Simulation summary

| Formula | Space group | Case | Theory | Calculated band gap [eV] | experiment |
|---|---|---|---|---|---|
| F$_{4}$GeMoN$_{2}$ | Amm2 | - | r²SCANh | 3.74 | - |
| ZrO2 | Pca21 | +0.75% uniaxial strain along [001] | PBE0@PBE | 6.55 | unstrained ZrO2 (phase not stated): band gap 5.8 eV (indirect) |
| CuAlS2 | P63/mmc | - | DFT-HSE06 | 2.42 | CuAlS2 (I-42d): band gap 3.5 eV (optical absorption and thermoreflectance) |
| Ag$_{2}$Cu$_{3}$InSn$_{2}$ | Pm | under 4.5 GPa | DFT-PBE | 0.00 | - |